Simulation summary

PBEsol run on Ag (space group Fm-3m) finished: bulk modulus B = 119 GPa [measured: bulk modulus = 101 GPa]
PBE run on Ge1 Pd1 Pt1 (space group Pm), +0.8% biaxial strain in the (010) plane finished: volume = 15.6 Å³ per atom
LDA run on Ge2 Pb2 Se3 Te3 (space group Cm), +4.5% uniaxial strain along [010], other dimensions held finished: average nearest-neighbour interatomic distance = 2.780 Å, minimum distance from Te to its nearest neighbors = 2.759 Å, d_max from Te to its first coordination shell = 3.248 Å
r2SCAN+rVV10 run on C3 Ge4 Pb3 Si4 (space group R3m) finished: ρ = 6.595 g/cm^3, average nearest-neighbour interatomic distance = 2.229 Å, cell length a = 3.341 Å, c-axis length = 82.88 Å, average distance from the Pb site to its first coordination shell = 3.024 Å